DFT results

r²SCAN run on Rb2GeI2Br2 (Fmm2) finished: clamped-ion permittivity ε_∞ computed with the r2SCAN functional = 4.79
r2SCAN+rVV10 run on SrNiSb (P-6m2, No. 187) finished: mass per unit volume = 5.95 g/cm³, E_hull (compound itself excluded from the hull) = 73 meV per atom, cohesive energy per atom = 3.93 eV per atom, electronic DOS g(E_F) = 0.66 per eV per atom
r2SCAN+rVV10 run on wurtzite magnesium selenide finished: maximum electromechanical coupling coefficient k_t² = 4.5 %, d_33,max = 11.1 pC/N, maximum longitudinal piezoelectric stress coefficient = 0.48 C/m², maximum e31,f = 0.43 C/m², g_33,max = 159.4 mV m/N, maximum energy harvesting figure of merit e31,f²/ε = 2.9 GPa
GGA-PBEsol run on ScRhAl5 (P4/mmm, No. 123) finished: volume = 16.7 Å³/atom
GGA-PBE run on Ca2Se (R-3m) finished: volume = 32.7 Å³/atom
HSE run on Zn2(TeO3)Cl2 (P21/m, No. 11) finished: calculated direct band gap = 4.14 eV, calculated E_gap with SO coupling = 4.11 eV
r²SCAN run on Li5Ti3Ge2B5O20 (Cmcm) finished: mass per unit volume = 3.98 g/cm³, E_hull (compound itself excluded from the hull) = 113 meV per atom, cohesive energy per atom = 5.88 eV per atom
HSE run on Ba3B6O11F2 (P21, No. 4) finished: calculated direct band gap = 7.08 eV
r²SCAN run on cubic sodium thiophosphate (remark: without LO-TO splitting) finished: maximum zone-center phonon frequency (no LO-TO splitting) = 523 cm^-1; vs lab value: Na3PS4 (P-421c): highest zone-centre phonon 570 cm⁻¹ (powder, 100 K, Raman)
DD-r2SCANH with spin-orbit coupling run on rhombohedral PZO (R3c, No. 161) finished: minimum direct energy gap less the fundamental gap with the dielectric-dependent hybrid DD-r²SCANH = 0.00 eV
r2SCAN+rVV10 run on cryolite-type sodium aluminum hexahydride finished: mass per unit volume = 1.53 g/cm³, E_hull (compound itself excluded from the hull) = -12 meV per atom, cohesive energy per atom = 2.39 eV per atom; vs lab value: density 1.45 g/cm³
r2SCAN, of the electrons alone, at long wavelengths run on Sr5Ta4O15 (P-3c1, No. 165) finished: refractive index (RI) = 2.049, Δn = 0.113
a learned potential, Reuss's bound at 300 K, on a structure that the potential relaxed and DFT didn't run on CoMnO3 (R-3) finished: K_R (300 K, MLIP) = 189.8 GPa
r²SCAN run on ScInF6 (R-3) finished: volume = 15.6 Å³/atom
r²SCAN run on Ra2IBrF2 (P21/m, No. 11) finished: r2SCAN BTE coherent share of κ_lat at 300 K = 13 %, ratio of κ_L in the most conductive direction to that in the least conductive at 300 K (Boltzmann transport, r²SCAN) = 1.88, minimum principal component of κ_ph(300 K) from the BTE at the r²SCAN level = 0.65 W/m-K, mean relative phonon linewidth at 300 K (BTE, r2SCAN) = 3.2 %, lattice thermal conductivity along the most conductive direction at 300 K (BTE, r2SCAN) = 1.22 W/m-K, Λ at κ_cum/κ_L = 0.5 (r2SCAN phonon BTE, 300 K) = 10.0 nm
r²SCAN run on Na3VO4 (P21) finished: low-frequency dielectric constant = 6.9